Crystal	Symmetry	System	Method	Result	lab value
1:2 ordered perovskite barium magnesium niobium oxide	-	-	r2SCAN meta-GGA	static dielectric constant 39.1	static permittivity = 32 (microwave measurement)
tongbaite (trichromium dicarbide)	-	-	optB88-vdW	bulk modulus 320 GPa	bulk modulus = 292 GPa (powder, synchrotron XRD in a diamond anvil cell to 44.5 GPa)
Nd3Ni13B2 (neodymium nickel boride)	P6/mmm	-	PBE+D3	volume 12.9 Å³ per atom	volume = 13.14 Å³/atom (diffraction)
cubic GaV4Se8	-	-	r2SCAN0	volume 21.7 Å³ per atom	volume = 20.02 Å³/atom (diffraction)
tungsten tetrachloride oxide (WOCl4)	I4	-	DFT (PBEsol)	formation energy -1.25 eV per atom	formation enthalpy = -671.1 kJ/mol (298.15 K)
dithallium tritelluride (Tl2Te3)	Cc	r2SCAN+rVV10 optimized structure	B3LYP	computed least direct gap 1.59 eV	Tl2Te3 (C2/c): band gap = 0.7 eV (single crystal, conductivity and Hall effect)
tetragonal LaC2	I4/mmm	-	r2SCAN meta-GGA	cohesive energy 6.71 eV per atom	-
K3Cu3Th2S7 (potassium copper thorium sulfide)	Cmcm	-	vdW-DF2	computed least direct gap 1.54 eV	optical gap = 2.49 eV (at an unstated temperature, by optical spectroscopy)
orthorhombic lanthanum iron oxide	Pnma	geometry optimized at the r²SCAN+U level	G₀W₀@r2SCAN+U	computed band gap 3.79 eV	-
Mg3Sb2	P-3m1	-	DFT (PBEsol)	computed band gap 0.11 eV	band gap = 0.82 eV (α, 298 K)
dithallium sulfide (Tl2S)	R3	-	DFT (PBEsol)	formation energy -0.31 eV per atom	Tl2S (R-3): formation enthalpy = -97.1 kJ/mol (298 K)
Na2Ta4O11 (sodium tantalum oxide)	R-3c	-	r2SCAN0	lattice constant a 6.176 Å; lattice constant c 36.492 Å	a = 6.198 Å (natrotantite)
tetraindium triselenide (In4Se3)	Pnnm	-	rVV10	formation energy -0.43 eV per atom	-
ferroelectric lithium metatantalate	-	structure from r2SCAN relaxation	G₀W₀@PBE	computed band gap 5.68 eV	band gap = 4.8 eV (powder, UV-vis diffuse reflectance)
Ba2ZrS4 (barium zirconium sulfide)	I4/mmm	-	HSE06 hybrid DFT	formation energy -2.12 eV per atom	-
thallium bismuth ditelluride (TlBiTe2)	R-3m	r2SCAN+rVV10 optimized structure	r2SCAN+rVV10 with independent particles and HSE06's gap, where absorption reaches 1 per μm	computed optical gap 1.07 eV	-
ordered GaSn0.5Ge0.5S3	Fdd2	-	LAK	volume 25.3 Å³ per atom	volume = 23.79 Å³/atom (298 K, diffraction)
galena (PbS)	Fm-3m	on the r2SCAN+rVV10 structure	G₀W₀@PBE	computed least direct gap 0.78 eV	smallest direct gap = 0.41 eV (rocksalt, 300 K)
wolfram (W)	Im-3m	-	SCAN	lattice constant a 3.149 Å	a = 3.16 Å (powder, Debye-Scherrer X-ray diffraction)
Heusler Co2VGa	-	-	LAK	volume 12.5 Å³ per atom	volume = 12.08 Å³/atom (diffraction)
calcium difluoride (CaF2)	Fm-3m	structure from r2SCAN relaxation	r2SCAN with independent particles and G0W0's gap	electronic permittivity 2.02	electronic permittivity = 2.056 (at visible frequencies)
Gd4GaSbS9	Aea2	-	r2SCAN meta-GGA	formation energy -1.78 eV per atom	-
intermetallic Fe2MnGa	Fm-3m	-	vdW-DF3-opt2	formation energy -0.09 eV per atom	-
Re2P (rhenium phosphide)	Pnma	-	revPBE	isotropic shear modulus 181 GPa; isotropic Young's modulus 451 GPa; isotropic Poisson's ratio 0.242; elastic constant C11 619 GPa; elastic constant C12 197 GPa; elastic constant C13 183 GPa	-
YB4	P4/mbm	-	r2SCAN meta-GGA	formation energy -0.66 eV per atom	formation enthalpy = -261.7 kJ/mol (UB4 type, 298 K, reaction calorimetry with Pt)
cubic zirconium(IV) oxide	-	-	BLYP	highest phonon at Γ with LO-TO splitting 621 cm⁻¹; LO phonon at Γ 621 cm⁻¹	zone-centre LO phonon = 680 cm⁻¹ (fluorite)
tetragonal CeC2	I4/mmm	-	r2SCAN0	formation energy -0.36 eV per atom	formation enthalpy = -97.069 kJ/mol (298 K)
Na2CdGe2S6	Cc	-	PBE+D3	lattice constant a 7.205 Å; lattice constant b 12.610 Å; lattice constant c 11.529 Å; cell angle β 98.48 degrees	-
lanthanum magnesium titanate (La2MgTiO6)	P2_1/c	-	r2SCAN meta-GGA	formation energy -3.58 eV per atom	-
zinc-blende cadmium(II) selenide	-	-	r2SCAN meta-GGA	elastic constant C33 62.9 GPa; elastic constant C44 22.5 GPa; elastic constant C66 22.5 GPa	-
Rb2In2(Te4O10)(TeO3)2	P-1	-	rev-vdW-DF2	lattice constant a 5.794 Å; lattice constant b 7.594 Å; lattice constant c 11.130 Å; cell angle α 79.90 degrees; cell angle β 89.32 degrees; cell angle γ 69.81 degrees	-
tetragonal BaTiO3	P4mm	-	vdW-DF2	lattice constant a 4.036 Å; lattice constant c 4.356 Å	a = 3.994, c = 4.022 Å (tetragonal, polycrystal, X-ray diffraction)